{"compound": "HfMn2", "space_group": "P63/mmc", "method": "PBEsol+DMFT", "largest lasting moment of a d shell in the paramagnet [μB]": 0.724, "largest instantaneous moment of a d shell [μB]": 2.160, "mass enhancement of the quasiparticles": 1.659}
{"compound": "CaPdO3 (calcium palladium oxide)", "space_group": "P6322", "method": "DFT-PBEsol", "shear modulus (Hill average) [GPa]": 46.19, "Young's modulus (Hill average) [GPa]": 121.0, "elastic constant C11 [GPa]": 136.0, "elastic constant C12 [GPa]": 74.29, "elastic constant C13 [GPa]": 68.94, "elastic constant C33 [GPa]": 304.1}
{"compound": "β-MoGe2", "space_group": "I4/mmm", "system": "Ag substituting for Ge, 1 in 18", "method": "DFT-HSE06", "density of states within about 0.4 eV of the Fermi level [states/eV per atom]": 0.307}
{"compound": "CaZn2AlSi (calcium zinc aluminum silicide)", "space_group": "I-4m2", "system": "(100) facet, 4.0 Å film", "method": "DFT-HSE06", "computed band gap [eV]": 0.0}
{"compound": "Hf3 S1 Se3 Te2", "space_group": "P3m1", "system": "neutral vacancy on the sulfur sublattice (V_S), 36-atom cell", "method": "rVV10", "density of states within about 0.4 eV of the Fermi level [states/eV per atom]": 0.359}
{"compound": "zircon-type yttrium orthovanadate", "system": "selenium-on-vanadium substitution (Se_V), 1 in 6", "method": "BEEF-vdW", "net spin moment of the cell [μB]": 1.001, "largest spin moment on one atom [μB]": 0.163}
{"compound": "Mg3Cd3Zn2S8 (magnesium cadmium zinc sulfide)", "space_group": "P-4", "system": "lithium-on-magnesium substitution (Li_Mg) (site 1 of 2), 1 in 6", "method": "r²SCAN+D3(BJ)", "substitution energy [eV]": 2.2}
{"compound": "Ca3Sc2HfAs6 (calcium scandium hafnium arsenide)", "space_group": "C2/m", "system": "neutral vacancy on the arsenic sublattice (V_As) (site 2 of 2), 36-atom cell, from the pure elements", "method": "DFT-HSE06", "remark": "doubtful: it includes the strain energy of another functional's geometry", "formation energy [eV]": 0.7}
{"compound": "MgCd2Se3 (magnesium cadmium selenide)", "space_group": "C2/m", "system": "(110) facet, 11.2 Å film", "method": "DFT (LDA)", "electron affinity [eV]": 4.5}
{"compound": "TiMo3Ga2C2 (titanium molybdenum gallium carbide)", "space_group": "P3m1", "system": "tungsten-on-molybdenum substitution (W_Mo) (site 2 of 3), 1 in 12", "method": "DFT-PBEsol", "lattice constant a [Å]": 3.027, "lattice constant c [Å]": 13.11, "mean distance from the doped site to its 3 nearest neighbours [Å]": 2.097, "change in volume per atom [%]": 0.045}
{"compound": "Pt1 Se4 Te1", "system": "sheet", "method": "vdW-DF3-opt2", "ionization potential [eV]": 5.3}
{"compound": "Pb4SnSe4Te", "space_group": "Cm", "system": "(010) surface, 4.3 Å film", "measured": "bulk Pb4SnSe4Te (alloy, Fm-3m): band gap 0.14 eV (300 K, handbook value)", "method": "HSE12s", "computed smallest direct gap [eV]": 1.787}
{"compound": "NaAgIn2Te4", "space_group": "I-42m", "method": "PBEsol+D3(BJ)", "remark": "doubtful: the gap is so narrow that the bands may be inverted", "hole mass (harmonic mean over directions) [m_e]": 0.153}
{"compound": "Hf2NbTe2", "space_group": "I4/mmm", "system": "sheet, 1 layer", "method": "r²SCAN+D3(BJ)", "work function [eV]": 4.0}
{"compound": "Sr2IrO3", "space_group": "Immm", "method": "DFT-PBEsol", "formation energy [eV/atom]": -2.1}
{"compound": "InMnF3 (indium manganese fluoride)", "space_group": "Ama2", "method": "r²SCAN+rVV10", "remark": "not the ground state; doubtful: it relaxed to a cell whose proportions differ from the given one's by over 8%", "formation energy [eV/atom]": -2.4}
{"compound": "YPd3AuB (yttrium palladium gold boride)", "space_group": "P6/mmm", "system": "hafnium-on-yttrium substitution (Hf_Y) (18-fold site), 1 in 6", "method": "r²SCAN-L", "density of states within about 0.4 eV of the Fermi level [states/eV per atom]": 0.437}
{"compound": "Mg5ZnO6 (magnesium zinc oxide)", "space_group": "P-4m2", "system": "(110) facet, 11.9 Å film", "method": "DFT-HSE06", "electron affinity [eV]": 2.6}
{"compound": "Ca1 F1 H1 O1(100) slab", "space_group": "Pmn21", "system": "10.6 Å film", "method": "HLE16", "electron affinity [eV]": 1.5}
{"compound": "VMn2Se3 (vanadium manganese selenide)", "space_group": "Pm", "system": "osmium-on-manganese substitution (Os_Mn) (8-fold site), 1 in 8", "method": "r²SCAN+rVV10", "net spin moment of the cell [μB]": 2.999, "largest spin moment on one atom [μB]": 4.076}
{"compound": "ZrTaPtGe2", "space_group": "Cm", "method": "vdW-DF3-opt2", "formation energy [eV/atom]": -0.6}
{"compound": "zirconium monosulfide", "space_group": "P4/nmm", "system": "sodium-on-zirconium substitution (Na_Zr), 1 in 16", "method": "DFT-HSE06", "density of states within about 0.4 eV of the Fermi level [states/eV per atom]": 0.428}
{"compound": "Pd-Au compound Pd2Au", "space_group": "C2/c", "system": "(001) facet, 4.6 Å film", "method": "EAM (force field)", "surface energy [J/m2]": 1.3}
{"compound": "YScN2", "space_group": "I41/amd", "system": "(110) surface, 16.6 Å film", "method": "DFT (LDA)", "electron affinity [eV]": 3.0}
{"compound": "C15 ScNi2", "system": "zinc-on-nickel substitution (Zn_Ni), 25% Zn", "method": "DFT-HSE06", "density of states within about 0.4 eV of the Fermi level [states/eV per atom]": 0.457}
{"compound": "aluminum niobate", "space_group": "I41md", "method": "DFT-HSE06", "computed band gap [eV]": 3.8}
{"compound": "LaIr2SnSb", "space_group": "P4/nmm", "system": "(100) surface, 4.4 Å film", "method": "TM", "work function [eV]": 3.8}
{"compound": "Nb2Pt3", "space_group": "C2/m", "system": "Au substituting for Pt (next to 8 Nb and 4 Pt), 1 in 21", "method": "DFT-r2SCAN", "substitution energy [eV]": 1.0}
{"compound": "La-Ir-In-Ga compound La2Ir4InGa3", "space_group": "P-4m2", "method": "DFT-PBEsol", "bulk modulus [GPa]": 141}
{"compound": "Zn-In compound Zn3In", "system": "(001) film, about 8 Å thick, with Cd for the outermost In", "method": "HSE12s", "remark": "doubtful", "density of states within about 0.2 eV of the Fermi level [states/eV per atom]": 0.332}
{"compound": "Sb1 Sc5 Se4(010) slab", "space_group": "Immm", "system": "9.7 Å film", "method": "DFT (LDA)", "computed band gap [eV]": 0.0}
{"compound": "Co-Sn compound Co3Sn4", "space_group": "R-3m", "system": "(10-11) facet, 10.3 Å film", "method": "DFT-r2SCAN", "surface energy [J/m2]": 1.2}